crystal	symmetry	system	method	result	expt.
BaCr2O5	Pmmn	+1.5% uniaxial strain along [001]	GGA-PBEsol	total magnetic moment per atom 0.00 μB/atom	-
N6Ta5W3	C2/m	-	HSE12+SOC	computed Eg 0.00 eV	-
C2FeLu	P4/nmm	-	GGA-PBEsol	average DOS within approximately ±0.2 eV of the Fermi level 0.476 states/eV per atom; electron spin polarization in an energy window around EF -39.29 %; arithmetic mean of the Voigt and Reuss shear moduli 102.2 GPa; Hill Young's modulus EH 263.3 GPa; elastic modulus C11 333.8 GPa; elastic modulus C12 153.7 GPa	-
CCl2F3I	Cmce	+2.4% uniaxial strain along [001], other dimensions held	HSE06+D3(BJ)	computed Eg (direct) 3.303 eV; mh* (harmonic average over directions) 1.389 m_0	-
Ag3In2	C2/m	-	HSE12s	average DOS within approximately ±0.2 eV of the Fermi level 0.243 states/eV per atom	-
Ag3PS4	Pmn21	-1.2% uniaxial strain along [010]	PET-OMat-S+D3(BJ) (machine-learned potential)	volume 20.5 Å³/atom	unstrained Ag3PS4 (Pmn21): volume 21.32 Å³/atom (diffraction)
AgAl6NiRu2	Amm2	-	r2SCAN meta-GGA	volume 13.8 Å³/atom	-
CrN4V2W	P-6m2	+3% uniaxial strain along [0001]	PET-OMat-S (machine-learned potential)	volume 9.1 Å³/atom	-